r2SCAN+U predicts that monoclinic LiCrGe2O6 (space group Cm, No. 8) has a theoretical density of 5.30 g/cc and a formation energy with respect to competing phases of 55 meV/atom.
DFT-r2SCAN gives tetragonal Pd4P (110) (space group P-42_1c, No. 114) a CH4 dissociation barrier starting from the gas-phase molecule at the DFT level used of 0.70 eV, a CH4 dissociation barrier relative to the adsorbed molecule at the DFT level used of 0.94 eV, a CH4 dissociation TS energy (functional used in this trial) of 0.70 eV, a ΔE_ads (molecularly adsorbed CH4, this calculation's functional) of -0.23 eV and a final-state energy EFS for CH4 dissociation onto adjacent sites, with this calculation's XC functional of 0.45 eV.
DFT-PBE predicts that cubic LuRu (111) (space group Pm-3m, No. 221) has a surface energy per unit area of 1.77 J m-2.
r2SCAN+rVV10 predicts that KMgSb (space group P4/nmm) has a V/N of 31.4 Å³ per atom. In the lab, it shows a volume of 31.65 Å³/atom (diffraction).